How well do first-principles methods describe Ni (Fm-3m)?

Young's modulus. Calculations give 221.3 GPa with ADP (force field), 279 GPa with r²SCAN, 242.9 GPa with PET-OMat-S (machine-learned potential), 292 GPa with revPBE+D3, 293 GPa with r2SCAN+D3, 186.4 GPa with CHGNet 0.3.0 (machine-learned potential), 245.9 GPa with WC, 222.6 GPa with SevenNet-0 (machine-learned potential), 280.8 GPa with GGA-PBEsol, 298 GPa with LDA, 252 GPa with rev-vdW-DF2, 221.3 GPa with EAM (force field), 244.3 GPa with GGA-PBE and 274 GPa with r2SCANh. Measurements give 200 GPa (fcc), 210 GPa (fcc), 207 GPa and 199.5 GPa (soft).

Mean speed of sound. Calculations give 3.81 km/s with r²SCAN. Experiment gives 3.367 km/s (Debye average of CRC Handbook measured speeds).

Resistivity at 300 K. Calculations give 1.7 μΩ cm with GGA-PBEsol and 1.68 μΩ cm with phonons alone in PBEsol, with the spins held in order, at 300 K. Experiment gives 6.84 μΩ cm (fcc, 273 to 298 K) and 6.8 μΩ cm (fcc, 293 K).

Net moment. Calculations give 0.636 μB/atom with GGA-PBE, 0.573 μB/atom with LDA+SOC, 0.773 μB/atom with MS2, 0.66 μB/atom with OFR2, 0.728 μB/atom with r²SCAN, 0.629 μB/atom with GGA-PBEsol, 0.67 μB/atom with BEEF-vdW, 0.611 μB/atom with LDA (VWN), 0.62 μB/atom with vdW-DF-cx, 0.78 μB/atom with B3LYP, 0.605 μB/atom with LDA, 0.92 μB/atom with HSE, 0.64 μB/atom with revPBE+D3 and 0.651 μB/atom with RPBE. In the lab it is 0.6 μB (saturation moment per atom, bulk), 0.606 μB (saturation moment per atom, at absolute zero) and 0.61 μB (saturation moment per atom, fcc, 0 K).

Band gap. Calculations give 0.00 eV with PW91, 0.00 eV with optB88-vdW, 0.00 eV with LDA, 0.00 eV with PBEsol+DMFT, 0.00 eV with GGA-PBE, 0.00 eV with LDA+SOC, 0.00 eV with MS0, 0.00 eV with HSE, 0.00 eV with PBE+SOC, 0.00 eV with RPBE, 0.00 eV with GGA-PBEsol, 0.00 eV with PBE+D2, 0.00 eV with GW (G₀W₀@PBEsol) and 0.00 eV with r²SCAN. Experiment gives 0 eV (a metal, no gap).

Density. Calculations give 8.957 g/cm³ with GGA-PBE, 9.26 g/cm³ with r²SCAN, 8.92 g/cm³ with derived from the RPA on the volume (on r2SCAN's orbitals), 9.36 g/cm³ with r2SCAN+rVV10, 9.714 g/cm³ with LDA, 9.389 g/cm³ with GGA-PBEsol and 9.43 g/cm³ with revTPSS. In the lab it is 8.9 g/cm³ (fibre).

C11. Calculations give 303.8 GPa with vdW-DF-cx, 283.6 GPa with PET-OMat-S (machine-learned potential), 319 GPa with r2SCAN+D4, 317.5 GPa with GGA-PBEsol, 335.1 GPa with revTPSS, 256 GPa with BEEF-vdW, 274.9 GPa with GGA-PBE, 244.4 GPa with EAM (force field), 294 GPa with vdW-DF3-opt2, 218 GPa with vdW-DF2, 351.1 GPa with LDA, 315.7 GPa with AM05, 346.6 GPa with SCAN and 310.3 GPa with r²SCAN. In the lab it is 261.2 GPa (0 K) and 250.8 GPa (fcc, single crystal, 300 K).

Shear modulus. Calculations give 114.6 GPa with revTPSS, 94.36 GPa with GGA-PBE, 97.38 GPa with PBE+rVV10L, 94.06 GPa with WC, 114 GPa with r2SCAN+D3, 113.9 GPa with LDA, 85.47 GPa with EAM (force field), 97.06 GPa with rev-vdW-DF2, 108 GPa with r²SCAN, 108 GPa with GGA-PBEsol, 107.5 GPa with LAK, 85.9 GPa with SevenNet-l3i5 (machine-learned potential), 102 GPa with vdW-DF-cx and 94.93 GPa with MACE-MPA-0 (machine-learned potential). Experiment gives 79.3 GPa (cold drawn), 76 GPa (fcc), 73 GPa (approximate, depends on sample preparation) and 77 GPa (annealed).

C12. Calculations give 176 GPa with vdW-DF-cx, 184 GPa with GGA-PBEsol, 176.4 GPa with WC, 179.4 GPa with r2SCAN+rVV10, 168.2 GPa with rev-vdW-DF2, 173 GPa with r²SCAN, 157.7 GPa with GGA-PBE, 168.2 GPa with PET-OMat-S (machine-learned potential), 150.7 GPa with ADP (force field), 171 GPa with optB86b-vdW, 161.9 GPa with optB88-vdW, 144 GPa with BEEF-vdW, 210 GPa with LDA and 182.8 GPa with AM05. Measurements give 147.3 GPa (single crystal, 293 K, adiabatic).

Longitudinal speed of sound. Calculations give 5.913 km/s with MEAM (force field), 6.299 km/s with LAK, 6.083 km/s with PBE+rVV10L, 6.045 km/s with PET-OMat-S (machine-learned potential), 5.745 km/s with ADP (force field), 6.306 km/s with r2SCAN+rVV10, 5.826 km/s with CHGNet 0.3.0 (machine-learned potential), 6.072 km/s with rev-vdW-DF2, 6.503 km/s with LDA, 6.261 km/s with r²SCAN, 6.291 km/s with GGA-PBEsol, 5.997 km/s with GGA-PBE, 6.12 km/s with vdW-DF3-opt2 and 6.297 km/s with AM05. Measurements give 5630 m/s, or 5.63 km/s (from measured elastic properties).